| Compound | Symmetry | Theory | Remark | Highest optical phonon frequency at Γ [cm^-1] | experiment |
|---|---|---|---|---|---|
| Cs2 O13 V5 | I4mm | r²SCAN+U | without LO-TO splitting | 1036 | - |
| B8 O1 | Pm | r2SCAN | without LO-TO splitting | 1167 | - |
| Mg1 Ni1 O6 Si2 | C2/c | r²SCAN+U | without LO-TO splitting | 1052 | - |
| Ca4EuO(BO3)3 | Cm | r2SCAN | without LO-TO splitting | 1343 | - |
| AgRuO4 | I41/a | r2SCAN | without LO-TO splitting | 819 | - |
| Al3 Eu1 O8 Pb2 | Pn$\bar{3}$m | r2SCAN | has imaginary modes; without LO-TO splitting | 985 | - |
| Co2 F6 Sr1 | P$\bar{3}$1m | r²SCAN+U | without LO-TO splitting | 455 | - |
| CaTi2O4-type FeCr$_{2}$O$_{4}$ | - | r²SCAN+U | has imaginary modes; without LO-TO splitting | 660 | FeCr2O4 (Fd-3m): highest zone-centre phonon = 674 cm⁻¹ (single crystal, Raman) |
| Ag6CoF12 | P-1 | r²SCAN+U | without LO-TO splitting | 497 | - |
| Gd1 H3 Ni1 O7 S1 | Pnma | r²SCAN+U | without LO-TO splitting | 3635 | - |
| Ba2NiN2 | I4/mmm | r2SCAN | without LO-TO splitting | 731 | - |
| C$_{16}$H$_{6}$O$_{8}$Pb$_{2}$ | C2/m | r²SCAN+rVV10 | without LO-TO splitting | 3220 | - |
| BiIrTe | P213 | r2SCAN | without LO-TO splitting | 182 | - |
| Al1 Ge1 Te3 | P$\bar{3}$1m | r²SCAN+rVV10 | without LO-TO splitting | 293 | - |
| O7 P2 Sn1 Zn1 | P$\bar{1}$ | r2SCAN | without LO-TO splitting | 1146 | - |
| Ge1 In2 Mg1 O6 | R3 | r2SCAN | without LO-TO splitting | 666 | - |
| F6 Rb3 V1 | C2/m | r²SCAN+U | without LO-TO splitting | 521 | - |
| O3 V1 Zn1 | Pnma | r²SCAN+U | without LO-TO splitting | 746 | - |
| O4 Sn1 V1 | Cmmm | r²SCAN+U | without LO-TO splitting | 789 | - |
| Cl4 Tc1 | Pbca | r²SCAN+rVV10 | without LO-TO splitting | 410 | - |
| BaAg2SnS4 | I222 | r2SCAN | without LO-TO splitting | 348 | - |
| ZrP2S6 | P42/m | r2SCAN | without LO-TO splitting | 633 | - |
| Se2 Te1 | P$\bar{3}$m1 | r²SCAN+rVV10 | has imaginary modes; without LO-TO splitting | 218 | - |
| Ba3AlS4Br | Pnma | r²SCAN+rVV10 | without LO-TO splitting | 499 | - |